Computed values

According to PBE+D3, the HgCaSb (10$\bar{1}$0) surface (space group P$\bar{6}$2m, no. 189) (20.7 Å film) (remark: doubtful) has a density of states within about 0.2 eV of the Fermi energy of 0.268 states/eV per atom.
At the r2SCAN+D3(BJ) level, a neutral vacant Se site (VSe) (site 4 of 4) in W$_3$NbSe$_8$ (space group Pmm2, no. 25) (24-atom cell, from the pure elements) shows a formation energy E$_f$ of 2.68 eV.
At the GGA-PBE level, BaSeO$_4$ (space group Pnma, no. 62) shows a calculated energy gap of 3.84 eV.
At the PBE+D3 level, a sheet of SnBiSbTe4 (remark: doubtful) shows an ionization potential (IP) of 4.87 eV.
According to GGA-PBE, Ni$_7$CoNb$_3$ (space group Cm, no. 8) has an enthalpy of formation of -0.27 eV/atom.
At the RPBE+D3 level, the (10-10) surface of wurtzite MgSe (space group P63mc) (7.3 Å film) shows a CBM depth below vacuum of 3.47 eV.
At the HSE06 hybrid DFT level, InAgCs$_2$Br$_2$Cl$_4$ (space group I4/mmm, no. 139) shows a calculated energy gap of 1.77 eV.
According to GGA-PBE, the NbHfC$_2$ (11$\bar{2}$0) surface (space group R$\bar{3}$m, no. 166) (8.0 Å film) has an average nearest-neighbour interatomic distance of 2.174 Å, a slab thickness between the outermost nuclei of 6.371 Å and a min. internuclear distance of 2.083 Å.
According to PBE+D3(BJ), W2Mo2Te5Se3 (space group Cm) has an enthalpy of formation of -0.33 eV/atom.
At the PBE+D3(BJ) level, neutral In on the Ga site (InGa) (next to 1 Ga and 3 Te) in Ga$_3$InTe$_2$Se$_2$ (space group P3m1, no. 156) (32-atom cell) shows an average outward relaxation of the first-neighbor shell around the defect of 0.125 Å and a maximum displacement of a host atom from its unrelaxed position of 0.192 Å.
According to MACE-MPA-0+D3(BJ) (machine-learned potential), the NbLiO$_3$ (001) surface (space group C2/c, no. 15) (4.9 Å film) has a surface energy γ of 1.57 J m-2.
According to PBEsol+D3(BJ), the AgNaO$_2$ (100) surface (space group C2/m, no. 12) (5.6 Å film) has a CBM depth below vacuum of 4.89 eV.
According to GGA-PBEsol, the SnPb$_2$Se$_2$Te (010) surface (space group Imm2, no. 44) (6.2 Å film) (remark: doubtful) has a calculated energy gap of 0.85 eV.
According to PET-MAD-S 1.6 (machine-learned potential), GaPtLi$_2$ (space group F$\bar{4}$3m, no. 216) has a mean atomic volume of 13.6 Å^3/atom. Measurements on it find a volume of 13.97 Å³/atom (diffraction).
At the GGA-PBEsol level, a neutral Na vacancy (4-fold site) in Na3CuO2 (space group Ibam) (24-atom cell) shows an average outward relaxation of the first-neighbor shell around the defect of 0.009 Å and a maximum displacement of a host atom from its unrelaxed position of 2.407 Å.
At the r2SCAN meta-GGA level, RhSb$_2$Se$_8$ (space group P$\bar{1}$, no. 2) (remark: doubtful: it includes the strain energy of another functional's geometry) shows an enthalpy of formation of -0.13 eV/atom.
At the GGA-PBE level, a neutral Ge vacancy in Sn3GeTe4 (space group R3m) (32-atom cell, from the pure elements) shows a formation energy E$_f$ of 0.75 eV.
At the GGA-PBEsol level, ordered Sn$_{0.1}$Ge$_{0.1}$Si$_{0.8}$ (space group P1, no. 1) (remark: doubtful) shows an average high-frequency dielectric constant of 14.68 and a zero-frequency electronic refractive index (directional average) of 3.831.
According to GGA-PBE, Al (space group Fm-3m) has a density of states within about 0.2 eV of the Fermi energy of 0.395 states/eV per atom and a mean Fermi velocity ⟨v$_F$⟩ of 15.07 10⁵ m/s.
At the PET-OMat-S (machine-learned potential) level, AlScBr$_6$ (space group R$\bar{3}$, no. 148) shows an enthalpy of formation of -1.44 eV/atom.
According to PBE+D3(BJ), VTeSe (space group P3m1, no. 156) has a magnetic moment per atom of 0.26 μ_B/atom.
At the MACE-MPA-0 (machine-learned potential) level, Sn$_2$SiGeO$_8$ (space group Immm, no. 71) shows an incompressibility of 204 GPa.
According to GGA-PBEsol, InAlSc$_2$N$_4$ (space group Cm, no. 8) has a hole effective mass (harmonic mean over directions) of 0.507 m_0, a modulus of rigidity (Hill average) of 133.8 GPa, a Hill Young's modulus E$_H$ of 330.5 GPa, an ω$_{max}$(Γ) of the simulation cell of 645.2 1/cm and a mixing enthalpy with respect to C2/m ScInN$_2$ and C2/m ScAlN$_2$ of 26.65 meV/atom.
At the GGA-PBEsol level, spinel MgSc2Se4 (space group Fd-3m) shows a length of lattice vector a of 11.10 Å, a density of 4.182 g/cm^3, an average nearest-neighbour interatomic distance of 2.593 Å and a mean Mg–neighbor distance (4 nearest neighbors) of 2.555 Å. As measured, it has a = 11.118 Å (spinel).